First-principles data

Task: estimate the DFT (PBEsol) result for GaSi3C3N (Pm, #6).
Answer: volume per atom 10.5 Å^3/atom

Task: estimate the DFT (PBEsol) result for Mg4BiPN6 (Cm, #8).
Answer: volume per atom 12.6 Å^3/atom

Task: estimate the DFT (PBEsol) result for ZnAlPS (R3m).
Answer: volume per atom 19.8 Å^3/atom

Task: estimate the HSE06 hybrid DFT result for W2P3 (P-6m2).
Answer: volume per atom 15.4 Å^3/atom

Task: estimate the HISS+SOC result for CuIn4AlTe8 (P-42m, #111).
Answer: volume per atom 33.8 Å^3/atom

Q: What does r2SCAN meta-GGA give for Ga2Al2PAs3 (Fmm2) (-1.5% biaxial strain in the (001) plane)?
A: The volume per atom is 21.8 Å^3/atom.

Q: What does r2SCAN+D4 give for wurtzite CdO (+1.5% biaxial strain in the (10-10) plane)?
A: The volume per atom is 16.2 Å^3/atom.
Measurements on unstrained CdO (Fm-3m) find a volume of 12.95 Å³/atom (diffraction).

Q: What does r2SCAN meta-GGA give for AlP (P4_2/mnm, #136)?
A: The volume per atom is 21.4 Å^3/atom.